At the LDA level, Ti4NbN5 (R-3m) (-1.5% uniaxial strain along [0001]) shows a lattice constant a of 2.986 Å, a lattice constant c of 36.13 Å, a density of 6.327 g/cm³, a mean distance to the nearest neighbour of 2.092 Å, a shortest distance from Ti to its first shell of neighbours of 2.077 Å and a longest distance from Ti to its first shell of neighbours of 2.096 Å. According to PBE+SOC, SrTiO3 (P4mm) (at 10 GPa) has a volume of 12 Å³/atom. Experimentally, SrTiO3 (Pm-3m) at ambient pressure has a volume of 11.91 Å³/atom (diffraction). At the LDA level, SbSI (No. 62) (+1.5% [010]/[100] shear strain) (remark: doubtful: differences from other cells or methods may come from unequal k-meshes, smearings or other settings) shows an electron effective mass of 0.29 m_e. According to r²SCAN, HfRhGe (No. 189) (uniaxial strain ε = +1% along [0001]) has a density of states within about 0.2 eV of the Fermi level of 0.546 states/eV per atom, an energy relative to the unstrained cell of 0.620 meV/atom and a uniaxial stress, positive in tension of 1.483 GPa.